When a (100) slab of NiPtSi (space group I4̄m2) (7.8 Å film) is calculated with DFT (PBEsol), the work function φ is 5.08 eV.

When DyMg (space group Pm3̄m) is calculated with LDA (VWN), the density of states within about 0.2 eV of the Fermi energy is 8.510 states/eV per atom, the average Fermi velocity is 0.433 10⁵ m/s, the spin polarisation of the electronic states near the Fermi level is -85.79 % and the highest spin moment of any atom is 4.682 μ_B. When it is measured, the ordered moment is 6 μB (powder, for Dy, neutron diffraction).

When a (110) slab of ε-FeSi-type nickel monosilicide (9.5 Å film) is calculated with DFT (r2SCAN), the density of states within about 0.2 eV of the Fermi energy is 0.371 states/eV per atom.

We ran DFT (PBEsol) on the (110) surface of zinc-blende InSb (space group F-43m) (9.2 Å film) and found that its mean NN distance is 2.814 angstrom, its vertical distance between the film's topmost and bottommost nuclei is 7.557 angstrom and its minimum interatomic distance is 2.802 angstrom.

We ran DFT (PBEsol) on P_N in molybdenum mononitride (space group P6₃/mmc) (1 in 16) and found that its unit-cell parameter a is 2.862 angstrom, its unit-cell parameter c is 11.41 angstrom, its mean dopant–neighbour distance over the 6 closest atoms is 2.297 angstrom and its volumetric strain based on volume per atom is 2.994 %.

When Zn₂Cd₄SeSTe₄ (space group C2) is calculated with DFT (LDA), the E_form is -0.44 eV atom⁻¹.

When Bi2O2Te (space group I4/mmm) is calculated with DFT (PBE), the E_form is -0.87 eV atom⁻¹.

When tungsten diphosphide (space group P6̄m2) is calculated with PET-OMat-S (machine-learned potential), the atomic volume is 16.8 A^3/atom. Experiment gives WP2 (Cmc21) a volume of 14.64 Å³/atom (diffraction).

We ran PW91 on In₄CuAg (space group I422) and found that its density of states within about 0.4 eV of the Fermi energy is 0.373 states/eV per atom.

When In2S3 (space group R-3c) is calculated with DFT (PBE), the unit-cell parameter a is 6.660 angstrom and the unit-cell parameter c is 17.89 angstrom. Experiment gives it a = 6.561, c = 17.57 Å (diffraction).

We ran DFT (PBE) on a (111) slab of L12 GaFe₃ (8.4 Å film) and found that its work function φ is 4.74 eV.

We ran optB86b-vdW on Ta substituting for Mo (site 4 of 4) in TiMo2SiC4 (space group P3m1) (25% Ta) and found that its density of states within about 0.4 eV of the Fermi energy is 0.491 states/eV per atom.